First-principles data

- MgPdO2 (Pmna): SevenNet-0 (machine-learned potential) G$_{VRH}$ 29.72 GPa, E$_{Hill}$ 82.39 GPa, VRH Poisson's ratio 0.386, longitudinal acoustic velocity (polycrystalline average) 5.449 km/s, polycrystalline shear wave velocity 2.348 km/s, elastic-constant Debye temperature T$_D$ 340.1 K
- SrF2 (Pnma): LDA calculated energy gap 7.00 eV
- Ni$_2$STe (No. 160), (0001) biaxial strain, ε = -3.6%: PBEsol calculated energy gap 0.00 eV
- In$_2$Sb$_2$S$_3$Te$_2$Se, isolated sheet, constrained to the Bi$_2$Sb$_2$S$_3$Te$_2$Se lattice: PBE (remark: doubtful) EA 4.22 eV
- CuAu-ordered Ga2SbAs (P-4m2): LDA bulk modulus 65 GPa
- GaInSeTe (No. 46): PET-OMat-S (machine-learned potential) (remark: without LO-TO splitting) highest-frequency Γ mode without LO–TO splitting 204 cm⁻¹
- LiCu4PSb2 (P4/mmm): PBEsol density of states N(E) averaged over approximately E$_F$ ± 0.2 eV 0.406 states/eV per atom
- NiCoMn$_2$P$_2$ (No. 31), (001) biaxial strain, ε = +3%: PBEsol atomic volume 11.3 A^3/atom
- BaSb$_2$ (No. 11), +3% uniaxial deformation along [010]: PBE lattice parameter a 5.192 Å, b lattice parameter 4.594 Å, cell length c 9.453 Å, density 5.723 g/cm3, ⟨d$_{NN}$⟩ 3.164 Å, smallest first-neighbour distance of barium 3.549 Å
- TiHf$_4$C$_2$N$_3$ (No. 160): PET-MAD-S 1.6 (machine-learned potential) single-crystal elastic constant C44 180.9 GPa, VRH Poisson's ratio 0.213, longitudinal acoustic velocity (polycrystalline average) 6.066 km/s, polycrystalline shear wave velocity 3.665 km/s, elastic-constant Debye temperature T$_D$ 532.9 K
- HfSi$_3$O$_8$ (No. 115): PBEsol atomic volume 19.8 A^3/atom
- Hf2NbCr2N5 (R3m): LDA atomic volume 9.8 A^3/atom
- InSn (P63/mmc): PBE (remark: doubtful: the k-mesh, or the interpolation on it, may be too coarse) density of states N(E) averaged over approximately E$_F$ ± 0.2 eV 0.546 states/eV per atom, average Fermi velocity 10.82 10⁵ m/s
- In$_5$P$_2$As$_3$ (No. 44), (010) plane strained biaxially by +1.5%, remaining dimensions unchanged: optB88-vdW calculated energy gap 0.00 eV [lab value: In5P2As3 (alloy, F-43m): band gap 0.79 eV (film, 77 K, photoluminescence)]
- NiGe (No. 194): PET-OMat-S (machine-learned potential) G$_{VRH}$ 28.36 GPa, E$_{Hill}$ 79.63 GPa, ΔE relative to Pnma 22.96 meV atom⁻¹, VRH Poisson's ratio 0.404, longitudinal acoustic velocity (polycrystalline average) 4.774 km/s, polycrystalline shear wave velocity 1.918 km/s
- B$_3$N$_2$P (No. 187): GFN1-xTB (tight binding) (remark: doubtful: it relaxed to a cell whose proportions differ from the given one's by over 8%) hole effective mass (harmonic mean over directions) 0.163 m₀
- SnRuSr$_2$O$_6$ (No. 87), +1.5% uniaxial deformation along [110]: PBEsol atomic volume 12.8 A^3/atom
- ZnCdMg$_2$O$_4$ (No. 123), ordered P4mm structure with 57% unlike-atom pairs: PBE density 5.460 g/cm3, ⟨d$_{NN}$⟩ 2.112 Å
- CrHfC$_2$ (No. 123): PET-OMat-S (machine-learned potential) (remark: not the ground state) G$_{VRH}$ 139.2 GPa, E$_{Hill}$ 347.8 GPa, single-crystal elastic constant C11 400.0 GPa, single-crystal elastic constant C12 174.8 GPa, single-crystal elastic constant C13 110.9 GPa, single-crystal elastic constant C33 491.8 GPa
- SiGe (No. 187), (10$\bar{1}$0) biaxial strain, ε = +0.8%: PBE (remark: doubtful: the gap is so narrow that the bands may be crossed or inverted) calculated energy gap 0.03 eV [lab value: Si0.5Ge0.5 (alloy, amorphous): optical gap 1.45 eV (film, hydrogenated a-Si,Ge:H, about 50 at.% Ge, glow discharge, Tauc plot)]
- 33R-SiC (No. 160), uniaxial ε_[0001] = +1.6%, ε$_⊥$ = 0: PBEsol ⟨d$_{NN}$⟩ 1.891 Å, smallest first-neighbour distance of carbon 1.890 Å, first-shell C bond distance (max.) 1.917 Å
- AlGa$_5$As$_6$ (No. 156), +1.6% uniaxial deformation along [1$\bar{1}$00]: PBE (remark: doubtful: the gap is so narrow that the bands may be inverted) average electron effective mass 0.02 m₀
- zinc-blende GaN (F-43m): GW (G0W0@PBE) calculated energy gap 2.62 eV [lab value: band gap 3.3 eV (zincblende, 0 K)]
- NbMo2ReS8 (P3m1): LDA (remark: doubtful: it includes the strain energy of another functional's geometry) enthalpy of formation -0.97 eV atom⁻¹
- Al$_2$Cd$_4$AgIr (No. 160), at 10 GPa: PBEsol density of states N(E) averaged over approximately E$_F$ ± 0.2 eV 0.355 states/eV per atom
- TiSr$_2$N$_2$I$_2$ (No. 139): LAK calculated minimum vertical band gap 0.836 eV
- SnHf$_2$GeO$_8$ (No. 65): PBE0@PBE calculated energy gap 4.56 eV
- SiGeC$_2$ (No. 187), (10$\bar{1}$0) biaxial strain, ε = -2.25%: vdW-DF-C09 (remark: without LO-TO splitting) highest-frequency Γ mode without LO–TO splitting 955 cm⁻¹
- Co$_7$Fe$_3$ (No. 38), (001) plane strained biaxially by +2%, remaining dimensions unchanged: PBEsol total magnetic moment per atom 1.83 μB per atom
- AlInPSb (No. 160), (0001) biaxial strain, ε = -2%: PBEsol E$_{strain}$ 8.808 meV atom⁻¹, average of the two in-plane principal stresses (tension taken as positive) -2.651 GPa
- MoTi3Si2Ge2 (Pmm2): PBEsol atomic volume 15.0 A^3/atom
- Ta$_2$NaKO$_6$ (No. 123): r²SCAN G$_{VRH}$ 125.2 GPa, E$_{Hill}$ 313.6 GPa, single-crystal elastic constant C11 469.7 GPa, single-crystal elastic constant C12 83.15 GPa, single-crystal elastic constant C13 79.73 GPa